Calculated properties

With r2SCAN, we obtain for YSi2 [P6/mmm] (-0.8% uniaxial strain along [0001]) a volume of 19.0 Å^3/atom. In the lab, unstrained YSi2 (P6/mmm) shows a volume of 17.71 Å³/atom (diffraction).
Calculations on TaIr3Al2 [P4/mmm] with r2SCAN+D3(BJ)-ATM yield a volume of 14.1 Å^3/atom.
With r2SCAN+D3(BJ)-ATM, we obtain for orthorhombic HgV2O6 (mercury vanadium oxide) [Amm2] a volume of 17.4 Å^3/atom. Measurements on HgV2O6 (Pbca) find a volume of 11.81 Å³/atom (diffraction).
Calculations on hexagonal intermetallic AuZn5 [P-62m] (at 2.5 GPa) with TM yield a volume of 13.8 Å^3/atom.
Calculations on hexagonal Ti2N (titanium nitride) [P63/mmc] with LDA yield a volume of 11.9 Å^3/atom. Experiment gives Ti2N (I41/amd) a volume of 12.58 Å³/atom (diffraction).
With rigid-ion Morse (force field), we obtain for tetragonal MgZnO2 (magnesium zinc oxide) [P4/nmm] (4 + 4 superlattice) a volume of 9.3 Å^3/atom.
With HSE06, we obtain for orthorhombic In3Ga2P4As [Imm2] a volume of 24.0 Å^3/atom.
With r2SCAN+rVV10, we obtain for tetragonal intermetallic CdRu2Al3 [P4/mmm] a volume of 14.8 Å^3/atom.
With r2SCAN, we obtain for tetragonal GeSi5 [I-4m2] (-2% uniaxial strain along [110]) a volume of 20.3 Å^3/atom.
Calculations on rhombohedral Mg2CdZn2O5 (magnesium cadmium zinc oxide) [R-3m] (+0.75% uniaxial strain along [1-100]) with BEEF-vdW yield a volume of 10.8 Å^3/atom.
With r2SCAN-L, we obtain for cubic intermetallic Zr3Zn [Pm-3n] a volume of 20.7 Å^3/atom.
Calculations on hcp Ag with PBEsol yield a volume of 16.7 Å^3/atom. Measurements on it find a volume of 17.81 Å³/atom (diffraction).
With HSE06, we obtain for orthorhombic intermetallic TiAl3 [Pmmm] a volume of 16.1 Å^3/atom.
Calculations on tetragonal intermetallic TiNiPd2 [P4/mmm] (at 3 GPa) with r2SCAN yield a volume of 13.5 Å^3/atom.
With HSE06, we obtain for orthorhombic Sc2CoNi5B4 (scandium cobalt nickel boride) [Cmmm] a volume of 10.2 Å^3/atom.
With mBEEF, we obtain for tetragonal Ti3TaCN3 [P4/mmm] a volume of 9.9 Å^3/atom.
With PBEsol, we obtain for orthorhombic Nb [Fddd] a volume of 17.8 Å^3/atom. When Nb (Im-3m) is measured, the volume is 17.98 Å³/atom (diffraction).
With r2SCAN, we obtain for orthorhombic intermetallic MoW3Ir2Cu2 [C222] a volume of 14.3 Å^3/atom.
With r2SCAN, we obtain for tetragonal Y2O2ClBr [P4mm] a volume of 19.4 Å^3/atom.
With LDA, we obtain for orthorhombic MoC (molybdenum carbide) [Cmcm] a volume of 10.5 Å^3/atom.
Calculations on monoclinic ZnCd2C3N6 [C2/m] (at 16 GPa) with r2SCAN yield a volume of 10.6 Å^3/atom.
With r2SCAN, we obtain for hexagonal intermetallic Fe5Co [P-62m] a volume of 9.9 Å^3/atom.
Calculations on tetragonal CaIr2SiPb [I4mm] with N12 yield a volume of 19.4 Å^3/atom.
With PBEsol, we obtain for PdCu2 [C2/m] (at 4 GPa) a volume of 12.2 Å^3/atom.
Calculations on rhombohedral EuAg4Sb2 (europium silver antimonide) [R-3m] with HSE06 yield a volume of 23.4 Å^3/atom. When it is measured, the volume is 22.72 Å³/atom (295 K, diffraction).
Calculations on FrCdI2Cl [P4/mmm] with r2SCAN yield a volume of 38.5 Å^3/atom.
Calculations on wolframite InTaO4 (+0.5% biaxial strain in the (001) plane) with r2SCAN yield a volume of 12.2 Å^3/atom. In experiments on unstrained InTaO4 (P2/c), the volume is 11.98 Å³/atom (diffraction).
Calculations on rhombohedral intermetallic TaNbV3Al [R3m] with PBEsol yield a volume of 14.8 Å^3/atom.
Calculations on tetragonal Y2O2Te [I4/mmm] (+0.8% biaxial strain in the (110) plane) with PBEsol yield a volume of 18.8 Å^3/atom.
Calculations on orthorhombic intermetallic CrPt4Pd [Pmmm] with MACE-MPA-0 (machine-learned potential) yield a volume of 15.1 Å^3/atom.
Calculations on tetragonal CdPbS2 (cadmium lead sulfide) [P4/mmm] with r2SCAN+SOC yield a volume of 23.4 Å^3/atom.
With PBEsol, we obtain for cubic CuY3N (copper yttrium nitride) [Pm-3m] a volume of 20.6 Å^3/atom.